Simulation summary

| formula | space group | case | experiment | functional | remark | result |
|---|---|---|---|---|---|---|
| rhombohedral cobalt palladium silicide (Co3PdSi4) | R3, no. 146 | +1.5% uniaxial strain along [0001] | - | GFN1-xTB (tight binding) | - | energy relative to the unstrained structure 1.094 meV per atom; uniaxial stress (+ tensile, − compressive) 1.794 GPa |
| C | R-3m | - | - | rVV10 | - | energy relative to the diamond cubic phase -145.2 meV per atom |
| InAl3Se6 | Cm | - | - | MACE-MPA-0 (machine-learned potential) | - | average volume per atom 24.2 Å3/atom |
| monoclinic WMo3Se2Te6 | Cm, no. 8 | -1% uniaxial strain along [010] | - | rev-vdW-DF2 | - | distance from W to its farthest first-shell neighbor 2.731 angstrom; strain averaged over the two transverse directions 0.200 % |
| cubic Mn-Li-Sn compound MnLi2Sn | Fm-3m, no. 225 | - | - | PET-OMat-S (machine-learned potential) | - | ΔHf -0.08 eV/atom |
| rhombohedral HgZnSSe | R3m, no. 160 | - | - | Stillinger-Weber (force field) | without LO-TO splitting | ω_max(Γ) 425 cm-1 |
| tetragonal barium zirconium titanium oxide (Ba2ZrTiO6) | P4/mmm, no. 123 | - | - | PBEsol | - | ΔHf -3.29 eV/atom |
| rhombohedral Cu-Zn compound Cu6Zn | R-3m, no. 166 | - | - | PBEsol | - | N(E) within ~0.2 eV of EF 0.281 states/eV per atom |
| tetragonal Ga3PAs2 | I-4m2, no. 119 | - | - | GW (G0W0 from PBE) | - | calculated energy band gap 1.37 eV |
| Gd2ScAlO6 | P4/mmm | - | - | MACE-MPA-0 (machine-learned potential) | - | ΔHf -3.27 eV/atom |
| monoclinic InGaO3 | C2/m, no. 12 | +4.5% biaxial strain in the (010) plane | - | PBEsol | - | energy relative to the unstrained structure 37.22 meV per atom; mean in-plane normal stress in the tension-positive convention 10.53 GPa |
| rosiaite-type calcium metaantimonate | - | - | - | PBE | - | static dielectric constant κ 9.8 |
| In4PAs3 | Cmm2 | - | - | PET-OMAD-S+D3(BJ) (machine-learned potential) | - | isotropic shear modulus μ (Hill approximation) 26.57 GPa; Young's modulus (Voigt–Reuss–Hill average) 69.70 GPa; Poisson's ratio from the Hill-averaged bulk and shear moduli 0.312; HV (empirical estimate) 4.012 GPa; aggregate compressional wave velocity VP 4.177 km/s; transverse acoustic velocity vT in polycrystalline form 2.185 km/s |
| monoclinic LiO3Cl | P21/m, no. 11 | - | - | PBEsol+D3 | doubtful: it relaxed to a cell whose proportions differ from the given one's by over 8% | calculated minimum vertical band gap 4.167 eV |
| orthorhombic HfSi2O6 | C222, no. 21 | -2.4% biaxial strain in the (100) plane, other dimensions held | - | PBE0 | - | calculated minimum vertical band gap 7.661 eV |
| monoclinic tantalum pentoxide | Cm, no. 8 | +4.5% uniaxial strain along [001] | - | MACE-MPA-0+D3(BJ) (machine-learned potential) | - | energy relative to the unstrained structure 22.28 meV per atom; uniaxial stress (+ tensile, − compressive) 11.99 GPa |
| ScGaO3 | R32 | -1% biaxial strain in the (0001) plane | - | CHGNet 0.3.0 (machine-learned potential) | - | energy relative to the unstrained structure 2.327 meV per atom; mean in-plane normal stress in the tension-positive convention -3.332 GPa |
| orthorhombic CsRbSiBrI5 | Imm2, no. 44 | +0.8% biaxial strain in the (001) plane | - | PBE | doubtful | hole effective mass mh* harmonically averaged over directions 0.976 m₀ |
| rhombohedral ordered MgS0.5Se0.5 | R-3m, no. 166 | -2.4% biaxial strain in the (11-20) plane | - | HSE06@PBE | - | calculated minimum vertical band gap 3.833 eV |
| rhombohedral sodium lithium bismuth oxide (NaLiBi2O6) | R3, no. 146 | - | - | PBEsol | - | ΔHf -1.16 eV/atom |
| trigonal Co-Pd-Ni compound Co5PdNi4 | P3m1, no. 156 | - | - | PBEsol | - | unit-cell parameter a 2.503 angstrom; lattice constant c 20.09 angstrom; density 9.688 g/cm3; average distance from each atom to its closest neighbor 2.433 angstrom |
| orthorhombic ordered Ta0.25Nb0.75C | Pmm2, no. 25 | - | - | PBE | - | density 7.965 g/cm3; average distance from each atom to its closest neighbor 2.142 angstrom; unit-cell parameter a 3.742 angstrom; b 4.420 angstrom; lattice constant c 6.399 angstrom; ⟨d⟩ from the C site to its 4 NNs 2.163 angstrom |
| α-quartz silica | P3221, no. 154 | +3% biaxial strain in the (0001) plane, other dimensions held | unstrained SiO2 (P3221): highest zone-centre phonon = 1157 cm⁻¹ (1.5 K, infrared reflectivity fit) | r2SCAN+D3(BJ)-ATM | without LO-TO splitting | ω_max(Γ) 1168 cm-1 |
| tetragonal Li-Tl-Ga-Bi compound LiTl3Ga3Bi | P4mm, no. 99 | - | - | r2SCAN+rVV10 | doubtful | N(E) within ~0.2 eV of EF 0.233 states/eV per atom |